DFT (LDA) predicts that beta′-AgZn in Pm-3m has a volume of 14.5 A^3/atom. In experiments on AgZn (Pm-3m), the volume is 15.72 Å³/atom (diffraction).
DFT-PBEsol predicts that rhombohedral SnZnTe<sub>2</sub> in R-3m (under 3 GPa pressure) has a volume of 25.0 A^3/atom.
PBE+D3(BJ) predicts that hexagonal InGa<sub>2</sub>As<sub>3</sub> in P6<sub>3</sub>mc has a volume of 25.0 A^3/atom.
PBE+D3(BJ) predicts that trigonal WTiSSe<sub>3</sub> in P3m1 has a formation enthalpy of -0.84 eV/atom.
DFT (LDA) gives hexagonal TaReS<sub>2</sub>Se<sub>2</sub> in P-6m2 a density of electronic states g(E) within roughly 0.2 eV on either side of the Fermi level of 0.781 states/eV per atom and a spin polarization P close to the Fermi level of 7.10 %.
DFT-r2SCAN gives triclinic Si<sub>3</sub>GeN<sub>4</sub>SeO in P1 (-0.75% biaxial strain parallel to (100)) an effective mass of electrons of 0.68 m0.
DFT-PBE gives cubic BaCaTi<sub>2</sub>O<sub>6</sub> in Fm-3m (keeping the BaSrTi<sub>2</sub>O<sub>6</sub> lattice) a VRH Poisson's ratio of 0.233, a polycrystalline longitudinal sound velocity of 7.734 km/s, a transverse elastic wave velocity in the polycrystal of 4.562 km/s and a θ<sub>D</sub>^el of 645.1 K.
GLLB-SC predicts that hexagonal AuScO<sub>2</sub> in P6<sub>3</sub>/mmc (-1.5% biaxial strain parallel to (0001)) has a calculated electronic band gap of 2.88 eV.
SevenNet-l3i5 (machine-learned potential) predicts that Au2BC2 in I4/mmm (remark: without LO-TO splitting) has a highest phonon wavenumber at q = 0 (without LO–TO splitting) of 1368 cm^-1.
DFT-PBE gives monoclinic FeTi<sub>2</sub>S<sub>2</sub>Se<sub>2</sub> in C2/m a density of electronic states g(E) within roughly 0.2 eV on either side of the Fermi level of 0.642 states/eV per atom.
DFT-PBE predicts that NaLi3H4 in Pmmm (+1.5% biaxial strain in the (100) plane) has a directionally averaged hole effective mass (harmonic mean) of 0.676 m0, an energy difference ΔE with respect to the unstrained lattice of 0.879 meV atom⁻¹ and a mean biaxial stress (tension positive) of 1.242 GPa.
DFT-PBEsol gives monoclinic PbPS<sub>3</sub> in P2<sub>1</sub>/c (keeping the PbPSe<sub>3</sub> lattice) a calculated minimum direct band gap of 2.492 eV. In experiments on unstrained PbPS3 (P21/c), the band gap is 2.57 eV.
PBE+D3(BJ) gives NaGa4 in I4/mmm (-3.6% biaxial strain in the (001) plane, other dimensions held) a density of electronic states g(E) within roughly 0.2 eV on either side of the Fermi level of 0.183 states/eV per atom, an energy difference ΔE with respect to the unstrained lattice of 20.44 meV atom⁻¹ and a mean biaxial stress (tension positive) of -4.851 GPa.
DFT-PBE predicts that tetragonal AuIn in P4/mmm (under uniaxial strain of +1% in the [001] direction) has a unit-cell parameter a of 3.771 Å, a lattice constant c of 3.009 Å, a density of 12.10 g/cm³, an average nearest-neighbor distance of 3.009 Å, a shortest bond length from In to its first coordination sphere of 3.009 Å and a longest In–neighbour distance in the first coordination sphere of 3.061 Å.
DFT-PBEsol gives rhombohedral SnGeSi<sub>6</sub> in R3m (remark: without LO-TO splitting) a highest phonon wavenumber at q = 0 (without LO–TO splitting) of 473 cm^-1.
DFT (LDA) predicts that Bi₂SSeTe in R3m, no. 160 (R3m order with 50% unlike pairs) (remark: doubtful: it includes the strain energy of another functional's geometry) has an energy measured from that of the R3m ordering with an unlike-pair fraction of 100% of 3.961 meV atom⁻¹.
WC predicts that L12 PdAu3 in Pm-3m (+1.5% uniaxial strain along [001]) (remark: doubtful) has a density of electronic states g(E) within roughly 0.2 eV on either side of the Fermi level of 0.319 states/eV per atom.
DFT-PBE gives monoclinic MnSnTa<sub>2</sub>O<sub>8</sub> in C2/m (+2.4% biaxial strain parallel to (100)) a total magnetic moment per atom of 0.42 μ_B/atom.
DFT-PBE predicts that Au2ScGaO4 in P-3m1 (remark: doubtful: the gap is so narrow that the bands may be crossed or inverted) has a calculated electronic band gap of 0.11 eV.
DFT (LDA) predicts that NaY2FeO6 in R-3 has a calculated electronic band gap of 0.66 eV.
DFT-PBEsol gives rhombohedral Cd<sub>3</sub>MgSe<sub>4</sub> in R-3m (remark: doubtful) a density of electronic states g(E) within roughly 0.2 eV on either side of the Fermi level of 0.165 states/eV per atom.
DFT-PBE gives tetragonal Sr<sub>2</sub>MnFeO<sub>6</sub> in P4/mmm (+0.75% biaxial strain parallel to (001)) a highest spin moment of any atom of 3.436 μ_B.
DFT-PBE gives tetragonal Hg<sub>5</sub>S<sub>2</sub>Se<sub>3</sub> in I-4m2 a formation enthalpy of -0.17 eV/atom.
DFT-r2SCAN gives cubic FeCoAgPb in F-43m (under 12 GPa pressure) a Fermi velocity averaged over the Fermi surface of 3.304 10⁵ m/s and a highest spin moment of any atom of 2.993 μ_B.
DFT-PBE gives monoclinic LiAg<sub>2</sub> in P2/m (under uniaxial strain of +0.5% in the [010] direction) a density of electronic states g(E) within roughly 0.2 eV on either side of the Fermi level of 0.251 states/eV per atom.
rev-vdW-DF2 gives rhombohedral WV<sub>6</sub>N<sub>7</sub> in R-3 a density of electronic states g(E) within roughly 0.4 eV on either side of the Fermi level of 0.704 states/eV per atom.
rSCAN gives zinc-blende MgSe in F-43m an energy relative to the rock-salt phase of -14.81 meV atom⁻¹.
DFT (LDA) predicts that tetragonal FeGa<sub>2</sub>Te<sub>4</sub> in P-42m has a total magnetic moment per atom of 0.00 μ_B/atom.
DFT-PBEsol gives orthorhombic RuCoAl in Cmcm (+3% equibiaxial strain in (001), other strain components zero) a total magnetic moment per atom of 0.69 μ_B/atom.
DFT (LDA) predicts that Ge2SSe in Pm (+2% biaxial strain in the (001) plane) has an energy difference ΔE with respect to the unstrained lattice of 5.363 meV atom⁻¹ and a mean biaxial stress (tension positive) of 2.000 GPa.
PBE+U gives cubic KCrGeO<sub>4</sub> in P2<sub>1</sub>3 a highest spin moment of any atom of 2.850 μ_B.
DFT (LDA) predicts that Ru2Cl3Br3 in Pm (remark: doubtful) has a density of electronic states g(E) within roughly 0.4 eV on either side of the Fermi level of 0.588 states/eV per atom.